First-principles data

tetragonal TiPbO<sub>3</sub>, under biaxial strain of +1.6% in the (001) plane, other dimensions fixed by PBEsol -> lowest Γ-point phonon frequency excluding acoustic modes (imaginary reported as negative) 81.68 1/cm, ⟨ε<sub>∞</sub>⟩ 7.045, n<sub>∞</sub> (orientational average) 2.654, optical anisotropy Δn (n<sub>e</sub> − n<sub>o</sub>) -0.102 [measured: unstrained TiPbO3 (P4mm): electronic permittivity 7 (300 K), refractive index 2.668 (ceramic, at 633 nm, 300 K, ellipsometry)]
monoclinic HgCd<sub>6</sub>SeTe<sub>6</sub> (Cm) by Stillinger-Weber (force field) -> lowest Γ-point phonon frequency excluding acoustic modes (imaginary reported as negative) 43.17 1/cm
rhombohedral AlGa<sub>2</sub>B<sub>3</sub>N<sub>6</sub> (R3), P = 3 GPa by rev-vdW-DF2 -> conduction-band effective mass 0.42 m_e
Ca2CuFeO4 (P4/mmm) by RPBE (remark: doubtful: it includes the strain energy of another functional's geometry) -> E<sub>f</sub> -1.76 eV/atom